PBE0 gives Sc2GeSiO7 (C2/m) (C2/m order with 100% unlike pairs) (remark: doubtful: it includes the strain energy of another functional's geometry) a total-energy difference E − E(ordered Cm) of 0.921 meV atom⁻¹. PBEsol predicts that monoclinic AlCuO₈W₂ (C2/c) has a cell volume per atom of 10 Å^3/atom. r2SCAN+D4 predicts that wurtzite aluminum antimonide (remark: without LO-TO splitting) has a highest optical phonon frequency at Γ of 329 cm^-1. When AlSb (F-43m) is measured, the highest zone-centre phonon is 319 cm⁻¹ (infrared reststrahlen reflectivity). r2SCAN gives trigonal AlAs₂B (P3m1) a heat of formation of -0.1 eV/atom. PBEsol gives monoclinic Al₂GaN₄Y (C2/m) (using the YScAl₂N₄ cell parameters) (remark: doubtful) an orientationally averaged effective hole mass (harmonic average) of 0.388 mₑ. LDA+U predicts that orthorhombic barium manganese fluoride (BaMnF₄) (Cmc2₁) (AFM, alternating (001) planes) has a highest spin magnetic moment among all atomic sites of 4.533 μ_B. As measured, BaMnF4 (Cmc21) has an ordered moment of 4.8 μB (for Mn, neutron diffraction). PBE gives C54 titanium disilicide (Fddd) (+2.25% (001) biaxial strain, out-of-plane dimension fixed) a DOS near EF (about ±0.2 eV) of 0.379 states/eV per atom and an average in-plane stress (tensile positive) of 6.525 GPa. PBE+D4 gives trigonal As₂Ga₃Sb (P3m1) a cell volume per atom of 25 Å^3/atom. PBEsol gives rhombohedral CaO₂Zn (R3̄m) (remark: doubtful) an orientationally averaged effective hole mass (harmonic average) of 0.893 mₑ. PW91 gives trigonal MoN₂W (P3̄m1) (+1.5% [0001] uniaxial strain) a DOS near EF (about ±0.2 eV) of 0.462 states/eV per atom and a mean Fermi velocity ⟨vF⟩ of 7.153 10⁵ m/s. PBE gives orthorhombic ClHOZr (Pmm2) a cell volume per atom of 14 Å^3/atom. LAK predicts that tetragonal O₆RuSnSr₂ (P4/mmm) (at p = 5 GPa) has a magnetic moment per atom of 0.2 μB per atom.